* Rb3BiF6 (rubidium bismuth fluoride) [R-3, no. 148]: DD-r2SCANH with spin-orbit coupling excess of the smallest direct bandgap over the fundamental bandgap at the DD-r2SCANH level 0.03 eV
* Mn3O4 [Pbam]: r2SCAN maximum atomic magnetic moment μ_max 4.02 μB, magnetization 0.00 T, energy advantage of parallel spin alignment over the best alternative arrangement -61 meV per magnetic atom; vs experiment: Mn3O4 (I41/amd): ordered moment 4.2 μB (give or take 0.1, for Mn²⁺ on the tetrahedral site, the largest, at 10 K, by neutron diffraction, on a powder of the natural mineral); Mn3O4 (body-centred tetragonal, I41/amd): saturation magnetisation 0.274 T (0 K)